Calculations on the (001) facet of B1 lead sulphide (9.0 Å film) with WC yield a CBM depth below vacuum of 3.46 eV. Experimentally, PbS (Fm-3m) has an electron affinity of 4.6 eV (300 K). With PBEsol, we obtain for the (112̄0) facet of Cd₂SeTe (P3m1) (6.8 Å film) a CBM depth below vacuum of 4.02 eV. Calculations on a sheet of SiSSe (P3m1) (5 layers) with r²SCAN+D3(BJ) (remark: doubtful) yield a CBM depth below vacuum of 6.13 eV. With PBE, we obtain for the (001) facet of manganese(II) tungstate (P2/c) (7.5 Å film) a CBM depth below vacuum of 4.35 eV. With PBE, we obtain for a (11-20) film of CdGeN2 (about 8 Å thick (on the ordered crystal's own axes), with Pb for the outermost Cd) a CBM depth below vacuum of 4.06 eV. With LDA, we obtain for the (101̄0) facet of wurtzite indium(III) antimonide (4.0 Å film) a CBM depth below vacuum of 3.94 eV. In the lab, InSb (F-43m) shows an electron affinity of 4.59 eV. With rev-vdW-DF2, we obtain for a two-dimensional (2D) nanosheet of Hf₃S₄Se₂ (C2/m) (2 layers) a CBM depth below vacuum of 5.28 eV. With PBEsol, we obtain for the (112̄0) facet of CuPt-ordered InGaSb₂ (8.9 Å film) a CBM depth below vacuum of 3.97 eV. Calculations on the (001) surface of KSbS2 (C2/c) (8.9 Å film) with r²SCAN+rVV10 yield a CBM depth below vacuum of 3.20 eV. With HSE06@PBE, we obtain for the (112̄0) facet of CdZnO₂ (P3m1) (3.4 Å film) a CBM depth below vacuum of 4.27 eV. Calculations on a two-dimensional (2D) nanosheet of Sn₂S₃Se (Pmn2₁) (1 layer) with LDA (remark: doubtful) yield a CBM depth below vacuum of 5.41 eV. Calculations on a two-dimensional (2D) nanosheet of WMo₂S₆ (Cm) (1 layer) with PBE+D3(BJ) yield a CBM depth below vacuum of 4.10 eV. With PBE+D3, we obtain for the (110) facet of chalcopyrite magnesium germanium arsenide (10.6 Å film) a CBM depth below vacuum of 4.27 eV. Calculations on the (001) facet of scheelite-type lutetium orthovanadate (I4₁/a) (11.0 Å film) with vdW-DF2 yield a CBM depth below vacuum of 5.11 eV. Calculations on the (100) surface of ZrO2 (Pca21) (10.5 Å film) with PBE (remark: doubtful: the cells may differ in a second way, such as a distortion that only some of them made, so their differences needn't come from the stated change) yield a CBM depth below vacuum of 3.70 eV. Measurements on ZrO2 (phase not stated) find an electron affinity of 2.4 eV. With LDA, we obtain for the (112̄0) facet of PbCdSeTe (R3m) (6.5 Å film) a CBM depth below vacuum of 3.64 eV. With PBEsol, we obtain for the (101̄0) facet of Pb₆S₅Se (P3̄m1) (7.3 Å film) a CBM depth below vacuum of 4.20 eV. Calculations on the (100) surface of InGaAsSb (Pmm2) (6.6 Å film) with PBE yield a CBM depth below vacuum of 4.47 eV. Calculations on the (110) facet of LiAgCl₂ (P4/mmm) (5.3 Å film) with MS2 yield a CBM depth below vacuum of 3.40 eV. Calculations on a two-dimensional (2D) nanosheet of In₄Te₂SeS (Pm) (1 layer) with LDA yield a CBM depth below vacuum of 4.61 eV. With PBE0@PBE, we obtain for a (112̄0)-cut slab of CsKBr₂ (about 7 Å thick, with Tl for the outermost Cs) a CBM depth below vacuum of 1.67 eV. With PBE, we obtain for the (101̄0) facet of SnSiGe₂ (P6₃mc) (3.6 Å film, hydrogen-capped) a CBM depth below vacuum of 3.60 eV. With HSE06, we obtain for the (11-20) surface of layered hexagonal AlN (P63/mmc) (8.3 Å film) a CBM depth below vacuum of 2.41 eV. Experimentally, AlN (P63mc) has an electron affinity of 1.9 eV. With r2SCAN, we obtain for the (11-20) surface of Hg2AsI (R3m) (6.7 Å film) a CBM depth below vacuum of 3.70 eV. With optB88-vdW, we obtain for a two-dimensional (2D) nanosheet of HfSn₃Se₈ (P3̄m1) (2 layers) a CBM depth below vacuum of 5.93 eV. Calculations on the (110) facet of zinc blende SiGe (4.0 Å film, hydrogen-capped) with LDA yield a CBM depth below vacuum of 2.89 eV. Calculations on the (110) surface of zinc-blende CdS (F-43m) (8.4 Å film) with vdW-DF-cx yield a CBM depth below vacuum of 4.50 eV. Experiment gives CdS (P63mc) an electron affinity of 4.5 eV (n-type). Calculations on a (100)-cut slab of In₂NP (about 8 Å thick (on the ordered crystal's own axes), with Sb for the outermost P) with LDA yield a CBM depth below vacuum of 4.30 eV. Calculations on the (112̄0) facet of Al₂CTe (R3m) (3.6 Å film) with PBEsol yield a CBM depth below vacuum of 3.61 eV. Calculations on the (101̄0) facet of Zn₃Si₂GeN₆ (P31m) (4.7 Å film) with r²SCAN+D3(BJ) yield a CBM depth below vacuum of 4.55 eV. Calculations on the (112̄0) facet of magnesium germanium nitride (P3m1) (8.1 Å film) with HSE06@PBE yield a CBM depth below vacuum of 3.98 eV. Calculations on the (100) facet of layered perovskite KLaTiO₄ (5.7 Å film) with PBEsol yield a CBM depth below vacuum of 1.92 eV.